DFT results

1. γ-CuI: r2SCAN lattice parameter along the a axis 6.023 Å, ρ_calc 5.790 g cm⁻³, avg. NN distance rNN 2.608 Å, minimum interatomic distance 2.608 Å [experiment: a = 6.04 Å (cF8), density = 5.67 g/cm³ (marshite)]
2. NaNO2 (Imm2), substitutional F impurity at the O site, 1 in 16: r2SCAN lattice parameter along the a axis 3.466 Å, unit-cell parameter b 5.398 Å, c lattice constant 5.516 Å, average distance from the dopant site to its nearest neighbor 1.947 Å, volume change per atom 0.786 %
3. ZnMg5O6 (C2/m), substitutional N impurity at the O site (next to 4 Mg and 2 Zn), 1 in 12: r2SCAN lattice parameter along the a axis 15.57 Å, unit-cell parameter b 2.967 Å, c lattice constant 5.177 Å, mean dopant-site bond length (CN = 6) 2.117 Å, volume change per atom 0.766 %
4. B1 InN: PBEsol lattice parameter along the a axis 4.641 Å, ρ_calc 8.560 g cm⁻³, avg. NN distance rNN 2.320 Å, minimum interatomic distance 2.320 Å [experiment: InN (P63mc): density = 6.88 g/cm³]
5. AlMn2B2 MAB phase: PBEsol lattice parameter along the a axis 2.870 Å, unit-cell parameter b 11.00 Å, c lattice constant 2.797 Å [experiment: a = 2.92, b = 11.061, c = 2.896 Å (powder XRD, on the paper's own axes)]
6. NiCo3Si8 (Pm-3m): LDA lattice parameter along the a axis 5.296 Å
7. ZrSeTe (P3m1): PBE+D3(BJ) lattice parameter along the a axis 3.801 Å, c lattice constant 6.346 Å, ρ_calc 6.229 g cm⁻³, avg. NN distance rNN 2.749 Å, mean interlayer distance 6.346 Å
8. KSb2 (C2/m), Sr substituting for K, 25% Sr: r2SCAN lattice parameter along the a axis 13.01 Å, unit-cell parameter b 4.265 Å, c lattice constant 8.352 Å, mean dopant-site bond length (CN = 11) 3.811 Å, volume change per atom -4.636 %
9. SiSn (P3m1): PBEsol lattice parameter along the a axis 4.200 Å, c lattice constant 21.02 Å
10. Nb2TiZrN4 (C2/m): PBE lattice parameter along the a axis 10.40 Å, unit-cell parameter b 3.127 Å, c lattice constant 5.419 Å, ρ_calc 7.273 g cm⁻³, avg. NN distance rNN 2.170 Å, lattice parameter β (conventional cell) 99.20 °
11. GaIn3P4 (P-43m): PBEsol lattice parameter along the a axis 5.767 Å
12. CsLaAsCl (R3m), Br substituting for Cl, 1 in 7: PBEsol lattice parameter along the a axis 4.449 Å, c lattice constant 24.49 Å, mean dopant-site bond length (CN = 3) 3.236 Å, volume change per atom 0.837 %